At the GGA-PBEsol level, alpha-WB [I41/amd] shows a shear elastic modulus of 217 GPa and an elastic modulus (E) of 542 GPa. In experiments on WB (β, orthorhombic Bf CrB-type, Cmcm), the Young's modulus is 608 GPa.

At the PBEsol, for the best-conducting or the mean polarisation level, Mg2PtAuSnSb [R3m, rhombohedral] (wavelength: 633, thickness: 10) (remark: above a zero of ε1 at 1.97 eV that is too damped to count) shows a lowest plasmon resonance energy (max-conductivity or avg. polarization) of 13.66 eV.

According to r²SCAN+U+rVV10, TiV2O7 [R-3, rhombohedral] has a calculated direct band gap of 2.63 eV.

According to r²SCAN, of the electrons alone, at long wavelengths, InSb2Se4I [C2/m, monoclinic] has a RI of 3.337 and a birefringence of 0.575.

According to HSE06, GaAl2N3 [Pnnm, orthorhombic] has a calculated direct band gap of 4.65 eV. In experiments on GaAl2N3 (alloy, P63mc), the band gap is 4.87 eV (film, optical transmittance and reflectance).

At the r²SCAN, at 300 K with vibrations level, CoO2 [Pbcn] shows a r2SCAN volume at 300 K including vibrational effects of 8.47 Å^3/atom. Experimentally, CoO2 (Cm) has a volume of 10.12 Å³/atom (diffraction).

According to PBE0, RbTlEr4Ta2W4O24 [P2, monoclinic] has an enthalpy of formation of -2.79 eV/atom.

According to r²SCAN, BaLaAlSiO6 [F-43m] (temperature: 600) has a max. principal κ_L (600 K, BTE, r2SCAN) of 4.12 W/mK, an isotope-pure κ_ph at T = 600 K, averaged over directions (BTE, r2SCAN) of 4.12 W/mK, a four-phonon scattering fraction for heat-carrying modes at 600 K from the Boltzmann transport equation with r2SCAN of 14.1 %, a MFP below which phonons contribute 50% of κ_lat at 600 K (r²SCAN, BTE) of 15.6 nm, a r2SCAN phonon thermal conductivity in the a direction at 600 K from Boltzmann transport theory of 4.12 W/mK and a phonon thermal conductivity along b at 600 K from r²SCAN Boltzmann transport calculations of 4.12 W/mK.

At the r²SCAN level, Ni2Be3Si [P31m, trigonal] shows a bulk elastic modulus of 180 GPa.

According to HSE06, on the structure from r²SCAN+U, of the electrons alone, at long wavelengths, graftonite-type iron(II) phosphate has a birefringence of 0.015 and a RI of 1.747. Measurements on Fe3(PO4)2 (sarcopside, P21/c) find a refractive index of 1.73 (at 589 nm, greatest principal value, natural mineral).

At the r²SCAN level, Co4NiBe3GeSi [R3m] shows a density ρ of 7.28 g cm⁻³, a decomposition energy ΔE_d (compound minus competing phases) of 29 meV atom⁻¹, a cohesive energy per atom of 4.69 eV/atom and a N(E_F) of 0.25 per eV per atom.

According to r²SCAN, Ra3Bi4O12 [Im-3m, cubic] has an average volume per atom of 16.9 Å^3/atom.

According to r²SCAN+U, Ni7O8 [C2/m, monoclinic] has an average volume per atom of 9.5 Å^3/atom.

According to r²SCAN, Zn2Ga4O7F [R3m] has a minimum plasma energy over polarizations of 3.20 eV, an E_p,mid/E_p,max of the three principal plasma energies of 1, an integrated solar absorptance A_sol of an optically flat surface of 55 %, a visible light transmission (VLT) at 10 nm film thickness of 98 %, a negative of the ratio of the real to the imaginary part of the permittivity at 633 nm of 0.00 and a reflectivity at 633 nm of 6 %.

At the r²SCAN level, Na3Mo4O12 [Im-3] shows an average volume per atom of 11.8 Å^3/atom.

At the rev-vdW-DF2 level, NbGaSi [Cmcm, orthorhombic] shows a total magnetic moment per atom of 0.00 Bohr magnetons per atom.